First-principles data

Sr₂HfTiO₆ (P4/mbm) by PBEsol → density 6.562 g/cm³, mean distance to the nearest neighbour 2.108 Å, lattice constant a 5.602 Å, lattice constant c 8.026 Å
MoWTe₃S, two-dimensional crystal by r²SCAN → electron affinity 3.91 eV
ordered CdS₀.₆Se₀.₄ (R3̄m) by MACE-MPA-0 (machine-learned potential) → volume 22.0 Å³ per atom
S (P3₁21) by PBE+D3(BJ) → volume 23.5 Å³ per atom [experiment: S (Fddd): volume 25.78 Å³/atom (diffraction)]
SrCu₂O₂ (I4₁/amd) by MACE-MPA-0 (machine-learned potential) → volume 15.1 Å³ per atom
Na4OI2 (I4/mmm) by HSE06@PBE → calculated smallest direct gap 3.879 eV
GaB₅N₃Sb₃ (C2) by PET-MAD-S 1.6+D3(BJ) (machine-learned potential) (remark: without LO-TO splitting) → highest zone-center phonon frequency 1335 cm⁻¹
Ti4Pt3NiGe4 (R3m) by PET-OMat-S (machine-learned potential) (remark: without LO-TO splitting) → highest zone-center phonon frequency 302 cm⁻¹
ZrPtS₂Se₂, two-dimensional crystal, biaxial strain ε∥ = +1.5% by PBEsol (remark: doubtful) → ionization potential 5.52 eV
Au₃Cu₃Sn₂ (Amm2) by LDA → volume 16.1 Å³ per atom
Cd2SnSiO6 (R3) by HSE06@PBE → calculated band gap 3.25 eV
TlGaSeTe (P3m1), -2.4% biaxial strain in the (0001) plane by PET-OMat-S+D3(BJ) (machine-learned potential) → volume 29.2 Å³ per atom
ZnCdSn₂O₆ (R3) by PW91+U → mean electron effective mass 0.18 electron masses
SnPbS₂ (Fd3̄m) by PBEsol → density 6.574 g/cm³, mean distance to the nearest neighbour 2.893 Å, lattice constant a 11.64 Å [experiment: SnPbS2 (teallite, Pnma): density 6.36 g/cm³]
BaAl₂PbO₆ (P4/mmm) by MACE-MPA-0 (machine-learned potential) → volume 11.8 Å³ per atom
stishovite (SiO₂) (P4₂/mnm), external pressure of 4 GPa by BKS (force field) → volume 7.6 Å³ per atom [experiment: SiO2 (P42/mnm) at ambient pressure: volume 7.77 Å³/atom (300 K, diffraction)]